B2 ZnAu ((001) plane strained biaxially by +2%, remaining dimensions unchanged) was studied in PBEsol (remark: without LO-TO splitting), where its highest zone-center phonon equals 128 cm⁻¹.

Within r²SCAN, Cu2ZnSnSe4 (I-42m) is found to have a lattice constant a of 5.690 Å, a lattice constant c of 11.42 Å, a density of 5.631 g/cm³ and a mean distance to the nearest neighbour of 2.439 Å. Experiment gives it a = 5.688, c = 11.401 Å (powder XRD) and a density of 5.675 g/cm³ (stannite, 300 K, X-ray).

Within SevenNet-0+D3(BJ) (machine-learned potential), Zr₂O₃Se (Pmm2) is found to have a bulk modulus of 78 GPa.

Within GLLB-SC, PdNa₂C₂ (P-3m1) (+1% isotropic strain within the (0001) plane) is found to have a computed smallest direct gap of 2.313 eV. As measured, unstrained PdNa2C2 (P-3m1) has a smallest direct gap of 2.09 eV (powder, diffuse reflectance).

CsCl-type InRh was studied in LDA, where its bulk modulus equals 194 GPa.

Nb₆VTi₂O₂₁ (Cm) was studied in PBE+U, where its formation energy equals -3.07 eV per atom.

rock-salt tin(II) selenide was studied in RPBE, where its volume equals 29.4 Å³ per atom. Experiment gives it a volume of 27.27 Å³/atom (diffraction).

MgSiO3 (C2/m) (+3% biaxial strain in the (100) plane) was studied in LDA, where its lowest optical phonon at the zone centre (negative if imaginary) equals 159.6 cm⁻¹.